First-principles data

RPBE gives Ba₄Ni₂Zn(0001) (space group P3̄m1) (slab: large) (remark: relaxed again to a volume 15% larger than its try's) a DFT-RPBE adsorption energy E_ads of H of -0.61 eV, a DFT-RPBE adsorption energy E_ads of S of -2.91 eV and a difference in energy of adsorption (H minus S) at the GGA-RPBE level of 2.30 eV.
PBEsol gives ScGe2 (space group Cmcm) a shear modulus of 64 GPa and an elastic modulus (E) of 155 GPa.
r2SCAN predicts that ordered Ta₃W₁.₅Mo₀.₅ (space group P2₁/m) has a formation enthalpy of -0.09 eV per atom.
r²SCANh gives Ba₂PO₃N (space group Pnma) a theoretical band gap E_g of 4.83 eV.
r2SCAN gives Nd₄SmN₄ (space group C2/m) (remark: 4f moments left out) a total magnetic moment per atom of 0.05 μ_B/atom.
r2SCAN gives Y8Cl (space group P-3m1) (no spin) a theoretical band gap E_g of 0.00 eV.
r2SCAN predicts that MgZr₆Sn (space group P6̄m2) has a formation enthalpy of -0.19 eV per atom.
r2SCAN gives CaAl4O7 (space group C2/c) (remark: without LO-TO splitting) a top zone-centre optical mode of 945 cm-1.
r²SCAN+D4 gives UBr₃F (space group C2/m) (remark: the magnetic order is undecided) a max. atomic moment of 1.70 μB, a net magnetization of 0.15 T and an energy by which FM order is favored over the best competing order of 0.0 meV per magnetic atom.
r2SCAN gives ordered Mg₀.₅Cd₀.₅Te₀.₂₅Se₀.₇₅ (space group C2) a r2SCAN electronic dielectric constant of 5.41.
r2SCAN gives Ta₂Nb₂Ru(112̄0) (space group R3̄m) (remark: on (11−20), with the saddle 0.54 eV below the gas) an activation barrier E_a for dissociative adsorption of H₂O(g) calculated with the r2SCAN functional of 0.00 eV.
HSE06 gives MgAgAs-type HfNiSn a theoretical band gap E_g of 0.47 eV. Experiment gives it a band gap of 0.22 eV (half-Heusler, approximate, undoped).
r2SCAN predicts that V₅S₄ (space group I4/m) has a cell volume per atom of 14.8 Å^3/atom. Measurements on it find a volume of 14.47 Å³/atom (diffraction).
r²SCAN+U+rVV10 gives NiPt₃O₆ (space group Cmmm) a cell volume per atom of 11.1 Å^3/atom.
r2SCAN predicts that Ba₂YAgO₄ (space group P4/mmm) has a density of 5.51 g/cm3, a ΔE vs. competing phases of 64 meV atom⁻¹ and an atomization energy per atom of 5.41 eV per atom.
r²SCAN+rVV10, without spin-orbit coupling, averaged at 300 K, over all directions predicts that Sc₂Ti₂O₇ (space group C2/m) has an average effective mass of holes of 1.82 m_0.